Computed values

Task: estimate the OFR2 result for ZrPtSe3Te (P3m1, No. 156).
Answer: DOS near EF (about ±0.2 eV) 0.165 states/eV per atom

Task: estimate the optB88-vdW result for ScPt2Ga (P4/mmm, No. 123).
Answer: heat of formation -0.97 eV atom⁻¹

Q: What does CHGNet 0.3.0 (machine-learned potential) give for AlN (aluminum nitride) (F-43m, No. 216) (uniaxially strained by -1% along [110])?
A: The strain-induced change in total energy is 0.716 meV per atom and the uniaxial normal stress (compression negative) is -2.033 GPa.

Q: What does PBEsol give for Sc2NbZn (P4/mmm, No. 123)?
A: The lowest zone-centre optic mode frequency (negative when imaginary) is 118.0 cm⁻¹.

Q: What does r2SCAN give for ZrSiC2 (P3m1, No. 156) ((0001) in-plane biaxial strain of -2.4%)?
A: The cell volume per atom is 13.0 Å^3/atom.

Q: What does r2SCAN give for BaC2 (barium carbide) (C2/m, No. 12) (in the CaC2 lattice) (remark: doubtful: a control may not isolate what it is meant to, or may not be quite as described)?
A: The static relative permittivity is 8.7.

Q: What does PBEsol give for Sc2CuAgSe4 (Cm, No. 8)?
A: The B0 is 57 GPa.

Q: What does PBEsol give for In4N2S2Se (C2/m, No. 12)?
A: The cell volume per atom is 19.8 Å^3/atom.

Q: What does r2SCAN give for SnSi4O9 (C2, No. 5) (in the SnGe4O9 lattice)?
A: The calculated band gap is 4.19 eV.

Task: estimate the SCAN result for MgHfIrAl (F-43m, No. 216).
Answer: cell volume per atom 15.9 Å^3/atom

Q: What does PET-OMAD-S (machine-learned potential) give for MgTaGe (P4/nmm, No. 129)?
A: The heat of formation is -0.29 eV atom⁻¹.

Measurements on Ba2Bi3 (Immm) find a volume of 38.43 Å³/atom (293 K, diffraction).
Q: What does HSE06 give for Ba2Bi3 (Immm, No. 71)?
A: The cell volume per atom is 39.0 Å^3/atom.